Calculated properties

Au2CuSn3 (Cmc21), +2% equibiaxial strain in (001) | DFT (PBE) | cell volume per atom 23 Å³ per atom
CdI2-type PtSe2 | DFT (LDA) | cell volume per atom 19 Å³ per atom [experimental value: volume = 20.18 Å³/atom (diffraction)]
GaAs (P63/mmc) | DFT (PBE) | cell volume per atom 20 Å³ per atom [experimental value: GaAs (F-43m): volume = 22.59 Å³/atom (diffraction)]
ordered Sc0.5In0.5N (P4/mmm) | DFT (PBEsol) | cell volume per atom 12 Å³ per atom
MnPtNiGa (F-43m) | DFT (PBE) | cell volume per atom 14 Å³ per atom
Pb2ZnS2Te (I4mm) | DFT (PBE) | cell volume per atom 29 Å³ per atom
CsAlSTe (Pmm2) | DFT (PBE) | cell volume per atom 36 Å³ per atom
B2 RuAl (Pm-3m) | DFT (r2SCAN) | cell volume per atom 13 Å³ per atom [experimental value: volume = 13.39 Å³/atom (diffraction)]
ordered Zr0.5Ti0.5O2 (P-4m2) | MACE-MPA-0 (machine-learned potential) | cell volume per atom 11 Å³ per atom
ordered Hf0.5Zr0.5Ni3 (P-6m2) | DFT (PBE) | cell volume per atom 13 Å³ per atom
Pb6SeS2Te3 (P31m) | DFT (r2SCAN) | cell volume per atom 39 Å³ per atom
fcc Cu | DFT (PBEsol) | cell volume per atom 11 Å³ per atom [experimental value: volume = 11.81 Å³/atom (diffraction)]